| compound | space group | system | measured | functional | remark | result |
|---|---|---|---|---|---|---|
| ordered Ga1.5Al0.5O3 | R3, No. 146 | neutral Ga-on-Al antisite (GaAl), periodic cell with 40 atoms | - | r2SCAN | - | average outward breathing displacement of the defect's nearest neighbours 0.051 angstrom; maximum change in position of a host atom 0.064 angstrom |
| AsCs3I9Sb | P3m1, No. 156 | - | - | r2SCAN | - | mass density 4.527 g/cm3; nearest-neighbor distance averaged over all atoms 3.163 angstrom; length of lattice vector a 8.435 angstrom; c 10.34 angstrom; average distance d_avg from Sb to the 6 nearest atoms 3.019 angstrom; average distance d_avg from As to the 6 nearest atoms 2.905 angstrom |
| ordered Cs0.5K0.5HF2 | I422, No. 97 | - | - | PBE+D3 | - | conduction-band effective mass 0.53 m_0 |
| BaPbTi2O6 | Pmm2 | N substituting for O (site 4 of 4), 8.33% N | - | revTPSS | - | net spin magnetic moment per cell 1 Bohr magnetons; largest local spin magnetic moment μ_spin 0.509 Bohr magnetons |
| PtSSe3Sn | - | nanosheet | - | PBEsol | - | ΔE_mix vs. isostructural 2D SnPtS4 and 2D SnPtSe4 10.25 meV atom⁻¹ |
| beta-lanthanum metal | - | - | volume = 37.30 Å³/atom (diffraction) | PBEsol | - | volume per atom 33.8 Å³ per atom |
| CNTaTi | R3m, No. 160 | neutral N monovacancy (VN), periodic cell with 28 atoms | - | PBEsol | - | density of states within about 0.4 eV of the Fermi energy 0.358 states/eV per atom |
| BaCClNS | P2_1/m, No. 11 | - | volume = 23.32 Å³/atom (diffraction) | rev-vdW-DF2 | - | volume per atom 23.1 Å³ per atom |
| CLi | Immm, No. 71 | (010)-oriented surface, 12.1 Å thick | - | PBEsol+D3 | - | VBM depth below vacuum 6.12 eV |
| Na6Li2HfO6 | P1 | - | - | PBEsol | doubtful | hole effective mass (harmonic mean over directions) 5.715 m_0 |
| ordered Zn0.5Hg0.5B2CSi | Pm, No. 6 | - | - | AM05 | doubtful: it includes the strain energy of another functional's geometry | mixing energy relative to HgB2CSi and ZnB2CSi in the Pmn21 structure -0.308 meV atom⁻¹ |
| ordered W0.5Mo0.5Al5 | P312, No. 149 | neutral Al monovacancy (VAl) (site 3 of 5), periodic cell with 48 atoms | - | r2SCAN | - | density of states within about 0.4 eV of the Fermi energy 0.228 states/eV per atom |
| Al5GaSb6 | Cm, No. 8 | (010)-oriented surface, 19.8 Å thick | - | PBE | - | VBM depth below vacuum 4.74 eV |
| ordered In0.5Ga0.5Te0.5Se0.25S0.25 | Cm, No. 8 | - | - | r2SCAN+D3(BJ) | - | formation energy per atom -0.53 eV per atom |
| AsIn5N2P2 | I-4m2, No. 119 | (100)-oriented surface, 5.9 Å thick | - | PBEsol | - | specific surface energy 0.76 J m⁻² |
| Al2Si2Sr | P-3m1, No. 164 | (10-11)-oriented surface, 13.0 Å thick | - | PW91 | - | work function φ 3.26 eV |